Formula & Space group & Case & experiment & Theory & Remark & Result \\
\hline
orthorhombic Al1 In7 Sb8 & No. 38 & -3% [010] uniaxial strain, lateral dimensions fixed & - & DFT (PBEsol) & - & strain energy 6.956 meV atom⁻¹; uniaxial stress (tension positive) -2.326 GPa \\
tetragonal Ag1 Nb2 Pd3 & No. 99 & - & - & DFT (PBEsol) & without LO-TO splitting & highest Γ-point phonon frequency 226 cm^-1 \\
V2CrP6 & P6/mmm & - & - & MACE-MPA-0 (machine-learned potential) & doubtful: it relaxed to a cell whose proportions differ from the given one's by over 8% & volume 13.7 Å³/atom \\
tetragonal Na2 O6 Ru1 Sc1 & No. 123 & P4/mmm-ordered, unlike-pair fraction 67% & - & DFT (PBEsol) & - & theoretical VBM–CBM gap 0.00 eV \\
orthorhombic Cu3 Pd3 V2 & No. 69 & - & - & hybrid DFT (HSE06) & - & density of states within about 0.2 eV of the Fermi energy 0.225 states/eV per atom; spin polarization P close to the Fermi level 51.87 %; Voigt–Reuss–Hill shear modulus 52.11 GPa; isotropic Young's modulus in the Voigt–Reuss–Hill (VRH) scheme 137.8 GPa; maximum local spin moment 2.392 μ_B; Poisson's ratio ν$_H$ in the Hill approximation 0.322 \\
trigonal Co1 Ge1 Ni3 Si1 & No. 156 & - & - & DFT (r2SCAN) & - & density of states within about 0.2 eV of the Fermi energy 0.563 states/eV per atom \\
trigonal actinium oxide & No. 164 & under biaxial strain of -3% in the (0001) plane & unstrained Ac2O3 (P-3m1): volume = 18.16 Å³/atom (diffraction) & hybrid DFT (HSE06) & - & volume 17.7 Å³/atom \\
orthorhombic Au1 Ga2 Hg1 & No. 63 & - & - & DFT-LDA & doubtful: it includes the strain energy of another functional's geometry & E$_f$ -0.20 eV atom⁻¹ \\
hexagonal Al2 C1 Cd1 & No. 194 & - & - & MACE-MPA-0 (machine-learned potential) & - & bulk modulus K 88 GPa \\
monoclinic Ag2 Au3 Li1 Mg1 & No. 5 & - & - & N12 & - & E$_f$ -0.15 eV atom⁻¹ \\
tetragonal Co2 Fe1 Ge1 & No. 123 & under biaxial strain of -1.6% in the (001) plane & - & DFT (PBEsol) & - & cell length a 3.867 angstrom; lattice constant c 3.005 angstrom; density 9.100 g/cc; mean nearest-neighbor separation 2.449 angstrom; shortest center-to-vertex distance in the Ge coordination polyhedron 2.449 angstrom; maximum distance from Ge to its first-shell neighbors 2.449 angstrom \\
monoclinic Pd2 Si4 Zr3 & No. 12 & - & - & DFT (PBEsol) & - & volume 16.3 Å³/atom \\